{"compound": "wurtzite beryllium telluride", "expt.": "BeTe (F-43m): smallest direct gap 4.2 eV", "method": "GW (G₀W₀@LDA)", "computed min. direct gap [eV]": 3.716}
{"compound": "monoclinic AlGaO3", "system": "applied [010]–[001] shear of +3.6%", "expt.": "AlGaO3 (alloy, R-3c): band gap 6.45 eV (film, XPS energy-loss onset)", "method": "HSE06@PBE", "computed min. direct gap [eV]": 5.372}
{"compound": "AlGa2As3", "space_group": "No. 8", "system": "uniaxial strain ε = -1% along [100]", "method": "PBE", "computed min. direct gap [eV]": 0.518}
{"compound": "Hf2N2O", "space_group": "No. 36", "method": "HSE06", "computed min. direct gap [eV]": 4.578}